{"formula": "TiSi", "case": "(100)-oriented film, thickness ~7 Å, Hf replacing the outermost Ti atoms", "xc": "PW91", "work function φ [eV]": 3.4}
{"formula": "CdZn2S3", "sg": "P3m1", "case": "Cu substituting for Zn (site 2 of 4), 1 in 12", "xc": "PBE", "ΔE_sub [eV]": 1.8}
{"formula": "SnSi4", "sg": "Cm", "case": "neutral interstitial oxygen atom, 30-atom supercell, Si-rich conditions", "xc": "MACE-MPA-0 (machine-learned potential)", "formation energy [eV]": -2.8}
{"formula": "In3P2As", "sg": "P3m1", "case": "neutral missing indium atom (site 4 of 6), vs. pure elements, 36 atoms/cell", "xc": "LDA", "remark": "doubtful", "formation energy [eV]": 3.9}
{"formula": "W2MoSi6", "sg": "Fmmm", "case": "(100) surface, 4.5 Å film", "xc": "r²SCAN", "mean density of states in a window of roughly ±0.2 eV centred on EF [states/eV per atom]": 0.496}
{"formula": "Hf3TiN4", "sg": "Pmm2", "xc": "LDA", "mean density of states in a window of roughly ±0.4 eV centred on EF [states/eV per atom]": 0.285}
{"formula": "Ta2O5", "sg": "Pmmn", "case": "substitutional nitrogen impurity at the oxygen site (site 2 of 3), 5% N-doped", "xc": "r2SCANh", "remark": "doubtful", "calculated widest DOS gap near the Fermi level EF [eV]": 0.879, "lab value": "undoped Ta2O5 (Amm2): band gap = 4.0 eV (powder, diffuse reflectance)"}
{"formula": "Zn4SeS3", "sg": "P-43m", "case": "neutral Se-on-S antisite, 32-atom cell", "xc": "PBE0@PBE", "calculated widest DOS gap near the Fermi level EF [eV]": 3.662, "calculated gap between the highest occupied and lowest unoccupied levels [eV]": 3.662}